Calculated properties

At the SevenNet-l3i5+D3(BJ) (machine-learned potential) level, AlGaMgO4 (R3m, no. 160) shows a formation energy from the elements of -2.5 eV/atom.
According to DFT (PBE), HfWN2 (P-6m2, no. 187) has an electronic DOS in a window of about ±0.2 eV centered on the Fermi energy of 0.178 states/eV per atom and a Fermi-surface average of v_F of 2.841 10⁵ m/s.
According to PW91, WS2 (P21/c) (-1% uniaxial strain along [001]) has an electronic DOS in a window of about ±0.4 eV centered on the Fermi energy of 0.253 states/eV per atom.
According to DFT (PBEsol), cubic BaTiO3 (remark: doubtful) has a reciprocal of the direction-averaged inverse hole effective mass of 1.142 m_0.
At the DFT-LDA level, ScIn2GaO6 (R3) (-2.4% uniaxial strain along [11-20], other dimensions held) shows an applied uniaxial stress (σ > 0 for tension) of -8.192 GPa.
According to DFT (PBE), Li2SbNbO6 (R3) has a computed smallest direct gap of 3.060 eV.
At the DFT (PBE) level, AlNbC2 (P3m1, no. 156) shows an electronic DOS in a window of about ±0.4 eV centered on the Fermi energy of 0.162 states/eV per atom.
At the vdW-DF-C09 level, Nb3N5 (Cmcm) shows a computed electronic band gap of 0.7 eV.
According to DFT (PBE), LiBiZr2O6 (P4/mmm) has a lowest optical-branch frequency at the BZ center (negative for an imaginary mode) of -232.4 cm⁻¹.
At the SCAN level, LaCu2Ge2 (I4/mmm, no. 139) (remark: doubtful: it includes the strain energy of another functional's geometry) shows a formation energy from the elements of -0.6 eV/atom.
At the DFT (PBE) level, a 2D sheet of CrPS4 shows an electron affinity of 5.0 eV.
According to PBE0, Mg3CdSnSiO8 (R3m) has a computed smallest direct gap of 4.347 eV.
At the r2SCAN meta-GGA level, alpha-NiS (P6_3/mmc, no. 194) (+1.2% biaxial strain in the (0001) plane) shows a cell volume per atom of 13 Å³ per atom. When unstrained NiS (P63/mmc) is measured, the volume is 13.71 Å³/atom (300 K, diffraction).
According to DFT (PBE), Cs2AuGaCl6 (Pmn21) (at 4 GPa) has a computed smallest direct gap of 1.102 eV.
At the DFT-LDA level, CuInO2 (P4mm, no. 99) shows an electronic DOS in a window of about ±0.2 eV centered on the Fermi energy of 0.298 states/eV per atom and a Fermi-surface average of v_F of 5.656 10⁵ m/s.
At the DFT (PBEsol) level, ordered InAs0.5Sb0.5 (P-4m2, no. 115) (on the lattice of In2PSb) shows an elastic stiffness constant C44 of 28.43 GPa, a ν_H of 0.340, a polycrystalline longitudinal sound velocity of 3.914 km s⁻¹, a polycrystalline transverse sound velocity of 1.928 km s⁻¹ and a θ_D from elastic constants of 207.9 K.